DFT results

We ran PET-OMAD-S+D3(BJ) (machine-learned potential) on Bi2Te3 in R-3m and found that its mean atomic volume is 31.5 Å³ per atom. As measured, it has a volume of 33.95 Å³/atom (diffraction). We ran DFT-PBE on Hf2 V1 in P-3m1, No. 164 (at 1 GPa) and found that its cell length a is 3.142 Å, its c-axis lattice parameter is 13.80 Å, its calculated density is 11.49 g/cm^3, its average distance from each atom to its closest neighbor is 2.803 Å and its mean V-site bond distance (CN = 12) is 2.899 Å. When In2Ga3Sb5 in R3m is calculated with AM05, the formation energy from the elements is -0.10 eV/atom. We ran PET-OMat-S (machine-learned potential) on Ag2 Al3 Cu3 in C2/m, No. 12 (at 6 GPa) and found that its mean atomic volume is 13.9 Å³ per atom. We ran PBE+D3(BJ) on bismoclite (BiOCl) (at 4 GPa) and found that its volume strain εV is -5.567 %. When RhIr3O8 in Cmmm (-1% biaxial strain in the (001) plane) is calculated with vdW-DF, the density of electronic states g(E) within roughly 0.4 eV on either side of the Fermi level is 0.515 states/eV per atom, the elastic strain energy is 2.935 meV/atom and the average in-plane normal stress (+ tensile, − compressive) is -4.341 GPa. We ran DFT-PBEsol on B2 Co1 Mn1 Pt2 in Cm, No. 8 (+1.2% biaxial strain in the (001) plane) and found that its density of electronic states g(E) within roughly 0.2 eV on either side of the Fermi level is 0.742 states/eV per atom, its electron spin polarization in an energy window around EF is -28.62 %, its highest spin magnetic moment among all atomic sites is 2.925 μB, its elastic strain energy is 1.961 meV/atom and its average in-plane normal stress (+ tensile, − compressive) is 2.663 GPa. We ran PBE+D3(BJ) on As1 Sb3 Se2 Te4 in R3m, No. 160 and found that its calculated density is 6.468 g/cm^3, its average distance from each atom to its closest neighbor is 2.908 Å, its cell length a is 4.137 Å, its c-axis lattice parameter is 57.61 Å and its mean As-site bond distance (CN = 6) is 2.915 Å. When Ag1 W3 in P2/m, No. 10 (+2% biaxial strain in the (010) plane) is calculated with EAM (force field), the elastic strain energy is 17.96 meV/atom and the average in-plane normal stress (+ tensile, − compressive) is 8.401 GPa. We ran PET-MAD-S 1.6 (machine-learned potential) on GaAl2H9 in P-3m1 and found that its formation energy from the elements is 0.09 eV/atom. We ran DFT (LDA) on In4 S1 Se2 Te1 in P3m1, No. 156 and found that its formation energy from the elements is -0.46 eV/atom. We ran MACE-MPA-0 (machine-learned potential) on double perovskite MgLa2ZrO6 (+1.5% uniaxial strain along [100]) and found that its mean atomic volume is 13.7 Å³ per atom. We ran GW (G0W0@PBE) on Sb2 Se2 Te1 in R-3m, No. 166 (+1% biaxial strain in the (0001) plane) and found that its calculated VBM–CBM gap is 0.29 eV. When Al1 Ga2 N3 in Imm2, No. 44 (+2% uniaxial strain along [010], other dimensions held) is calculated with PET-OMat-S (machine-learned potential), the elastic strain energy is 4.988 meV/atom and the stress along the uniaxial loading direction (positive for tension) is 6.836 GPa. We ran PBE+D3(BJ) on Al8 S3 Se3 Te2 in P3m1, No. 156 and found that its electron effective mass m* is 0.65 m_e. We ran DFT-PBEsol on O4 Ti1 V1 in I-4m2, No. 119 (+2.25% biaxial strain in the (110) plane, other dimensions held) and found that its density of electronic states g(E) within roughly 0.2 eV on either side of the Fermi level is 0.554 states/eV per atom, its electron spin polarization in an energy window around EF is 93.37 %, its highest spin magnetic moment among all atomic sites is 0.957 μB, its elastic strain energy is 12.09 meV/atom and its average in-plane normal stress (+ tensile, − compressive) is 7.968 GPa.